LiNO3 [R-3c], -0.5% uniaxial strain along [11-20]; DFT (PBEsol); volume 9.4 Å³/atom
Sn4SSe5Te2 [P3m1], +3% biaxial strain in the (0001) plane; PBE+D3(BJ); strain normal to the (0001) plane -4.288 %
antifluorite Mg2Sn; WC; volume 25.5 Å³/atom [measured: volume 25.80 Å³/atom (diffraction)]
Rb2ZrWCl6 [P-3m1], on the lattice of Cs2ZrWCl6; HSE06@PBE; calculated smallest direct gap 0.964 eV
Mg2YVO6 [Cc]; DFT (PBE); hole mass (harmonic mean over directions) 5.428 m_e
TiSSe, nanosheet; HSE06 hybrid DFT; calculated smallest direct gap 1.440 eV
SrAg2Si2 [I4/mmm]; PET-MAD-S 1.6 (machine-learned potential); volume 20.2 Å³/atom [measured: volume 20.11 Å³/atom (diffraction)]
wurtzite AlAs [P6_3mc], -3% biaxial strain in the (0001) plane; DFT-LDA (remark: without LO-TO splitting); highest zone-center phonon 379 cm-1 [measured: unstrained AlAs (zinc blende, F-43m): highest zone-centre phonon 363 cm⁻¹ (Raman)]
SnSrTi2O6 [Fm-3m]; SevenNet-0 (machine-learned potential); shear modulus (Hill average) 88.82 GPa; Young's modulus (Hill average) 226.4 GPa; elastic constant C11 286.6 GPa; elastic constant C12 108.1 GPa; elastic constant C44 88.54 GPa; Poisson's ratio (Hill average) 0.275
CdCl2 [Fm-3m]; PBE+D3(BJ); formation energy -0.99 eV/atom [measured: CdCl2 (R-3m): formation enthalpy -389 kJ/mol (298 K)]
cubic PbVO3, at 12 GPa; PBE+U (remark: doubtful); largest spin moment on one atom 1.188 μB
ordered MgS0.5Se0.5 [P-4m2], +1% biaxial strain in the (001) plane; MACE-MPA-0+D3(BJ) (machine-learned potential); volume 24.5 Å³/atom
AgVTe2 [R-3m]; SCAN (remark: not the ground state); magnetic moment 0.53 μB/atom
Ca3ZrOsO7 [I4mm]; DFT (PBEsol); density of states within about 0.4 eV of the Fermi level 0.277 states/eV per atom; spin polarisation near the Fermi level 0.00 %; largest spin moment on one atom 0.059 μB
BeZn2S2Te [Imm2]; DFT (PBEsol); hole mass (harmonic mean over directions) 0.453 m_e
TaWCo6 [P4/mmm], -3.6% uniaxial strain along [110], other dimensions held; DFT (PBE); density of states within about 0.2 eV of the Fermi level 0.923 states/eV per atom; spin polarisation near the Fermi level 5.87 %; largest spin moment on one atom 0.087 μB; energy relative to the unstrained cell 25.40 meV/atom; uniaxial stress, positive in tension -20.09 GPa
Pb2TiSnO6 [Pmm2], -1.5% biaxial strain in the (001) plane; DFT (PBEsol); electron effective mass 0.64 m_e
orthorhombic tridymite (SiO2) [C222_1], -2.4% biaxial strain in the (001) plane; mBJ; calculated smallest direct gap 8.758 eV [measured: unstrained SiO2 (P42/mnm): optical gap 8.75 eV (single crystal, 290 K, optical absorption threshold)]
Ca2PbSnO6 [Pmm2], on the lattice of Ca2TiSnO6; DFT (PBE); electron effective mass 0.23 m_e
TiS2 [P42/nmc], at 8 GPa; DFT-LDA; lowest optical phonon at the zone centre (negative if imaginary) -115.5 cm⁻¹
LaY4As5 [R-3m]; SevenNet-0 (machine-learned potential) (remark: without LO-TO splitting); highest zone-center phonon 184 cm-1
Na3Co3GeO8 [P2/m]; SevenNet-l3i5 (machine-learned potential); volume 10.5 Å³/atom
Mg2ZnO3 [P-3m1], -1.6% biaxial strain in the (0001) plane; DFT (PBEsol); static dielectric constant 12.9
ZrNb5N6 [R32], at 1.5 GPa; DFT (PBEsol); change in volume -0.454 %
cubic PbZrO3 [Pm-3m]; B3LYP; calculated smallest direct gap 3.954 eV
CoCu2 [I4/mmm], +2% biaxial strain in the (110) plane; DFT (PBEsol); strain normal to the (110) plane -3.047 %
rock-salt HfC [Fm-3m]; revPBE; bulk modulus 238 GPa [measured: bulk modulus 241 GPa (298 K)]
TiNiGe [Pnma], at 3 GPa; DFT (PBEsol); lattice constant a 6.134 Å; lattice constant b 3.685 Å; lattice constant c 7.040 Å; density 7.479 g/cm³; mean distance to the nearest neighbour 2.410 Å; shortest distance from Ni to its first shell of neighbours 2.329 Å [measured: TiNiGe (NiTiSi type, Pnma) at ambient pressure: density 7.11 g/cm³ (293 K, X-ray density, X-ray diffraction); TiNiGe (Pnma): a = 6.244, b = 3.747, c = 7.147 Å (powder, experimental cell quoted from ICSD 53862, on the paper's own axes)]
HLuO2 [Pa-3], on the lattice of HInO2; DFT (PBE); calculated smallest direct gap 5.211 eV
Al5P2As3 [R3m]; WC; hole mass (harmonic mean over directions) 0.304 m_e
ordered Ge0.7Si0.3 [R3m], at 2 GPa; DFT (PBE); change in volume -2.721 %
Ta5MoC6 [C2/m]; r2SCAN meta-GGA; volume 11.0 Å³/atom